DFT results

r2SCAN meta-GGA predicts that ZnInGaSe4 in I-4, tetragonal has a computed bandgap energy of 1.48 eV.
r2SCAN+rVV10 gives orthorhombic BaI2 in Pnma, orthorhombic a density of 5.19 g/cm^3, a signed distance to the hull of all other phases (positive above) of -304 meV atom⁻¹ and an atomization energy per atom of 3.81 eV per atom. As measured, it has a density of 5.15 g/cm³ (printed as specific gravity) and a cohesive energy of 244.8 kcal/mol (298 K).
r2SCAN meta-GGA gives LaNiAsO in P4/nmm a net magnetization of 0.00 Bohr magnetons per atom.
a symmetry test for piezoelectricity gives NaZnP in P63/mmc a magnitude of the longitudinal piezoelectric coefficient d_33 along c of 0.0 pC/N, a maximum electromechanical coupling coefficient k_t² of 0.0 %, a d_33,max of 0.0 pC/N, an e_33,max of 0.00 C/m2, a piezoelectric voltage coefficient g_33 along the direction of its maximum of 0 mV m/N and a hydrostatic piezoelectric coefficient d_h of 0.0 pC/N.
r2SCAN with independent particles and HSE06's gap gives InSn2SbO8 in C2/m, monoclinic (gap: HSE06, wavelength: 589, thickness: 500) a spread in the absorption edge across light polarizations of 0.71 eV, an α(589 nm) of 0.00 per μm, a maximum theoretical power conversion efficiency (PCE) of a solar absorber layer 500 nm thick of 1.2 %, an ion-clamped dielectric constant within the independent-particle approximation (IPA) of 3.78 and an Abbe value of 28.7.
r2SCAN meta-GGA predicts that LiBaCl3 in Imma, orthorhombic (remark: without LO-TO splitting) has a top zone-centre optical mode of 314 cm-1.
r2SCAN+rVV10 predicts that Ta2Si2C3P2 in P-3m1, trigonal has an atomic volume of 12.9 A^3/atom.
DFT (PBEsol) predicts that CaPaPt2P2 in P-3m1, trigonal has an atomic volume of 19.1 A^3/atom.
G0W0@r2SCAN (with r2SCAN's spin-orbit coupling added) gives HgMoO4 in C2/c, monoclinic a computed minimum direct band gap (G0W0+SOC) of 4.17 eV and a computed G₀W₀+SOC gap difference E_g(direct) − E_g(fundamental) of 0.23 eV.
HSE06 hybrid DFT gives ZnAlSbSe in Pmm2 a net magnetization of 0.00 Bohr magnetons per atom.
r2SCAN+rVV10 predicts that Pb3O2(SO4) in P21/m, monoclinic has an atomic volume of 16.0 A^3/atom. When it is measured, the volume is 16.23 Å³/atom (diffraction).
r2SCAN+rVV10 predicts that RuRhSb2 in P21 has a net magnetization of 0.00 Bohr magnetons per atom.
r2SCAN+rVV10 gives PI3 in P63cm an atomic volume of 39.5 A^3/atom.
r2SCAN meta-GGA gives Cs4Rb2(O2)3 in Immm, orthorhombic an atomic volume of 25.0 A^3/atom.
r2SCAN meta-GGA gives Cd3Si8C8 in P3m1, trigonal (wavelength: 633, thickness: 10) a plasma energy (minimum over polarisation directions) of 0.00 eV, a middle principal plasma frequency normalised by the highest of 1, a reflectance (633 nm) of 65 %, a plasmonic quality factor −ε_1/ε_2 at 633 nm of 0.86, a L* value of 82 and a red–green coordinate a* of -10.
HSE06 hybrid DFT predicts that LiTaO2 in P63/mmc, hexagonal (remark: without LO-TO splitting) has a top zone-centre optical mode of 704 cm-1.